DFT results

Calculations on MgGeP2 (I-42d, No. 122) (+2.4% uniaxial strain along [001], other dimensions held) with DFT-PBEsol (remark: without LO-TO splitting) yield a highest zone-center phonon of 370 cm-1.

Calculations on YbNi4Cd (F-43m) (-1% biaxial strain in the (111) plane) with SevenNet-0 (machine-learned potential) yield a lowest optical phonon at the zone centre (negative if imaginary) of 95.95 cm⁻¹.

Calculations on InGa5BN7 (R3m, No. 160) with DFT-r2SCAN yield a density of 6.070 g/cm³, a mean distance to the nearest neighbour of 1.867 Å, a lattice constant a of 3.157 Å, a lattice constant c of 54.43 Å and a mean distance from the N site to its first shell of neighbours of 1.940 Å.

Calculations on Li4HgN2 (R-3m, No. 166) with DFT-r2SCAN yield an electron effective mass of 0.48 m_e.

With DFT-PBEsol, we obtain for Ti4CN3 (P-3m1, No. 164) a lowest optical phonon at the zone centre (negative if imaginary) of 141.5 cm⁻¹, a resistivity from phonons at 300 K (in the basal plane) of 33.12 μΩ cm, a resistivity from phonons at 300 K (along c) of 13.24 μΩ cm, an electron-phonon coupling constant λ of 0.460 and an electrons' mean free path at 300 K of 5.989 nm.

Calculations on TlK2InCl4 (P2/m, No. 10) with DFT-PBEsol yield an electron effective mass of 0.47 m_e.

With PET-OMAD-S (machine-learned potential), we obtain for RhPSe (P2_13, No. 198) (remark: without LO-TO splitting) a highest zone-center phonon of 375 cm-1.

With HSE12s, we obtain for Mg2Zn2S3Se (P3m1, No. 156) a calculated smallest direct gap of 3.086 eV.

With r2SCAN+D3(BJ)-ATM, we obtain for Ag2SiS3 (Cc, No. 9) (-3% uniaxial strain along [010], other dimensions held) a mean electronic relative permittivity of 6.356 and a long-wavelength refractive index (mean over directions) of 2.521.

With MS-PBEl, we obtain for chalcopyrite AgInTe2 (+2.25% uniaxial strain along [110]) an energy relative to the unstrained cell of 2.139 meV/atom and a uniaxial stress, positive in tension of 0.920 GPa.

With DFT-PBEsol, we obtain for InCu (P6_3/mmc, No. 194) (at 20 GPa) a density of states within about 0.2 eV of the Fermi level of 0.395 states/eV per atom and a mean Fermi velocity of 10.88 10⁵ m/s.

Calculations on LuAlO3 (Imma, No. 74) with DFT-PBEsol yield an elastic Debye temperature of 536.1 K.

With DFT-HSE06, we obtain for Lu2SnN (R-3m, No. 166) a density of states within about 0.2 eV of the Fermi level of 0.197 states/eV per atom and a mean Fermi velocity of 7.570 10⁵ m/s.

Calculations on VW (P2_1/m, No. 11) with HISS yield a density of states within about 0.2 eV of the Fermi level of 0.610 states/eV per atom, a mean Fermi velocity of 5.626 10⁵ m/s and an energy relative to the Cmmm structure of 7.71 meV/atom.

Calculations on CaMg5Bi4 (P-3m1, No. 164) with mBEEF (remark: doubtful: the gap is so narrow that the bands may be inverted) yield an electron effective mass of 0.23 m_e.

Calculations on NaAlS2 (C2, No. 5) with DFT-PBEsol yield a static dielectric constant of 4.4.

Calculations on MnRuNiAl (F-43m, No. 216) (+2.25% uniaxial strain along [001]) with DFT-PBEsol yield a density of states within about 0.2 eV of the Fermi level of 0.694 states/eV per atom, a mean Fermi velocity of 1.585 10⁵ m/s, a spin polarisation near the Fermi level of 66.86 %, a largest spin moment on one atom of 3.111 μB, an energy relative to the unstrained cell of 3.110 meV/atom and a uniaxial stress, positive in tension of 3.340 GPa.

With DFT (LDA), we obtain for ZrV2 (I4/mmm) a density of states within about 0.2 eV of the Fermi level of 1.283 states/eV per atom and a mean Fermi velocity of 2.694 10⁵ m/s.

Measurements on MgZn3O4 (alloy, P63mc) find a band gap of 3.83 eV (film, optical absorption). Calculations on MgZn3O4 (P-43m) with r2SCANh yield a calculated smallest direct gap of 2.732 eV.

With PET-OMat-S (machine-learned potential), we obtain for In3AlAs4 (I-42m, No. 121) (remark: without LO-TO splitting) a highest zone-center phonon of 323 cm-1.

Calculations on ZrNi2Si2 (I4/mmm, No. 139) (-0.75% uniaxial strain along [001]) with DFT-r2SCAN yield a density of states within about 0.2 eV of the Fermi level of 0.529 states/eV per atom, a Drude plasma energy (mean over directions) of 5.407 eV, a Drude plasma energy (in the basal plane) of 4.704 eV, a Drude plasma energy (along c) of 6.593 eV, a resistivity times mean free path, ρλ (mean over directions) of 9.611 10⁻¹⁶ Ω m² and a resistivity times mean free path, ρλ (in the basal plane) of 11.77 10⁻¹⁶ Ω m².

Calculations on NaAg2TiF7 (Cm) with PET-MAD-S 1.6+D3(BJ) (machine-learned potential) (remark: doubtful: the cell and its end members may not have kept one structure) yield an energy of mixing from Ag3TiF7 and Na3TiF7 in the R3m structure of 0.733 meV/atom.

Calculations on CaAu2Si (R-3m, No. 166) with BEEF-vdW yield a volume of 22.0 Å³/atom.

With DFT-PBEsol, we obtain for Au2GeS3 (Cmc2_1, No. 36) a lowest optical phonon at the zone centre (negative if imaginary) of 29.96 cm⁻¹.